Experiment gives unstrained RbI (rocksalt, Fm-3m) a band gap of 6.1 eV. When cubic RbI in #225 (lattice fixed to that of KI) is calculated with HSE06 hybrid DFT, the computed bandgap energy is 5.12 eV.
We ran GFN1-xTB (tight binding) on cubic BAs in #216 (-1.5% equibiaxial strain in (001)) and found that its m_e* is 0.35 m₀.
Experimentally, VB2 (P6/mmm) has a volume of 7.82 Å³/atom (diffraction). We ran DFT-LDA on AlB2-type VB2 and found that its volume per atom is 7.6 Å^3/atom.
Experiment gives unstrained InP (F-43m) a volume of 25.27 Å³/atom (diffraction). We ran DFT (PBE) on zinc-blende InP in #216 (+1.2% [110] uniaxial strain) and found that its volume per atom is 26.6 Å^3/atom.
When trigonal MgCdS2 in #156 is calculated with GW (G₀W₀@PBE), the computed smallest valence-to-conduction band gap at the same k-point is 3.176 eV.
When MoP (P-6m2) is measured, the bulk modulus is 213 GPa (WC-type hexagonal, powder, 300 K, high-pressure synchrotron XRD). When WC-type MoP is calculated with PET-OMAD-S (machine-learned potential), the bulk modulus B is 218 GPa.
When SrZnAsF in P4/nmm is calculated with DFT (PBEsol), the computed smallest valence-to-conduction band gap at the same k-point is 0.675 eV.
When orthorhombic HfZrNi4Si4 in #65 is calculated with DFT-LDA, the volume per atom is 13.0 Å^3/atom.
As measured, unstrained PtGa2 (Fm-3m) has a volume of 17.21 Å³/atom (diffraction). When fluorite-type PtGa2 in Fm-3m (+1% biaxial strain in the (110) plane) is calculated with DFT (PBEsol), the volume per atom is 17.4 Å^3/atom.
When cubic Li4H3Cl in #221 is calculated with PBE+D3(BJ), the m_e* is 0.50 m₀.
When trigonal ScInAlN3 in #156 (+3% [0001] uniaxial strain, lateral dimensions fixed) is calculated with PET-OMat-S (machine-learned potential) (remark: without LO-TO splitting), the highest optical phonon frequency at Γ is 618 cm^-1.
In experiments on unstrained ScAs (Fm-3m), the volume is 20.39 Å³/atom (diffraction). We ran r2SCAN meta-GGA on rock-salt ScAs in #225 (-1% equibiaxial strain in (001)) and found that its volume per atom is 20.2 Å^3/atom.
Experiment gives unstrained LaC2 (I4/mmm) a volume of 16.95 Å³/atom (diffraction). When tetragonal LaC2 in I4/mmm (+1.2% biaxial strain in the (001) plane) is calculated with DFT (PBEsol), the volume per atom is 16.8 Å^3/atom.
In experiments on unstrained AlN (P63mc), the electron mobility is 426 cm²/(V s) and the hole mobility is 14 cm²/(V s) (298 K). We ran PBEsol on HSE06 bands+SOC on wurtzite AlN (-1% equibiaxial strain in (0001)) and found that its directionally averaged electron mobility at 300 K is 799.9 cm² V⁻¹ s⁻¹, its μ_n (∥ strain plane, avg., 300 K) is 899.0 cm² V⁻¹ s⁻¹, its electron drift mobility at 300 K, perpendicular to the strain plane is 601.6 cm² V⁻¹ s⁻¹, its isotropically averaged hole mobility (T = 300 K) is 49.88 cm² V⁻¹ s⁻¹, its mean μ_p within the strained plane at T = 300 K is 19.77 cm² V⁻¹ s⁻¹ and its hole mobility μ_⊥ at 300 K (perpendicular to the strain plane) is 110.1 cm² V⁻¹ s⁻¹.
We ran DFT (PBEsol) on tetragonal YScInN3 in #107 and found that its formation enthalpy is -1.22 eV atom⁻¹.
When V3Rh (Pm-3n) is measured, the band gap is 0 eV (A15, a metal, no gap). When cubic V3Rh in #223 is calculated with vdW-DF-C09, the computed bandgap energy is 0.00 eV.